Within LDA+U, Na2O5Ti2 [C2/m] is found to have a mean atomic volume of 13.1 Å³ per atom.
CNTi2 [I41/amd] was studied in r2SCAN, where its mean atomic volume equals 9.8 Å³ per atom.
CdHgSe3TeZn2 [Cm] was studied in HSE06, where its mean atomic volume equals 27.5 Å³ per atom.
Within MACE-MPA-0 (machine-learned potential), B2NbO6Rb [R-3] (remark: doubtful) is found to have a mean atomic volume of 14.0 Å³ per atom. Experiment gives B2NbO6Rb (Pc) a volume of 13.71 Å³/atom (diffraction).
Within r2SCAN, LaPbO2Br [I4mm] is found to have a mean atomic volume of 22.3 Å³ per atom.
Ba3Se5Ti [I4/mcm] was studied in PBEsol, where its mean atomic volume equals 29.4 Å³ per atom.
Within r2SCAN, scheelite-type CaMoO4 is found to have a mean atomic volume of 13.0 Å³ per atom. Measurements on CaMoO4 (I41/a) find a volume of 12.99 Å³/atom (298 K, diffraction).
AgPd4Y [F-43m] was studied in vdW-DF3-opt1, where its mean atomic volume equals 17.2 Å³ per atom.